DFT results

monoclinic Ni3PtCo4 (C2/m, monoclinic), -2.25% biaxial strain in the (100) plane by r²SCAN -> net magnetic moment μ 1.2 μB/atom
orthorhombic CoAl (Pnma, orthorhombic), on the lattice of TiCo by GGA-PBEsol -> DOS near EF (about ±0.2 eV) 1.018 states/eV per atom
trigonal Nb6Mg3O11 (P-3m1, trigonal) by HSE -> a-axis length 6.024 angstrom, lattice constant c 7.440 angstrom, D_calc 5.727 g/cm³, ⟨dNN⟩ 2.036 angstrom, minimum distance from O to its nearest neighbors 1.972 angstrom, longest O–neighbour distance in the first coordination sphere 2.211 angstrom; vs experiment: a = 6.042, c = 7.468 Å (diffraction)
tetragonal In8AuAg3 (I4/m, tetragonal) by HSE -> calculated bandgap energy 0.0 eV